Calculated properties

Experimentally, ReB2 (P63/mmc) has a C33 of 1023 GPa (hexagonal ReB2 type, 295 K, resonant ultrasound spectroscopy), a C44 of 269 GPa (hexagonal ReB2 type, 295 K, resonant ultrasound spectroscopy) and a C66 of 241 GPa (hexagonal ReB2 type, 295 K, resonant ultrasound spectroscopy).
Q: What does rVV10 give for hexagonal ReB₂?
A: The C33 is 990 GPa, the C44 is 252 GPa and the C66 is 242 GPa.

As measured, CsIO3 (R3m) has a band gap of 4.2 eV (powder).
Task: estimate the G0W0 from PBE result for CsIO₃ (R3m, rhombohedral) (r²SCAN-relaxed geometry).
Answer: calculated Eg (direct) 5.23 eV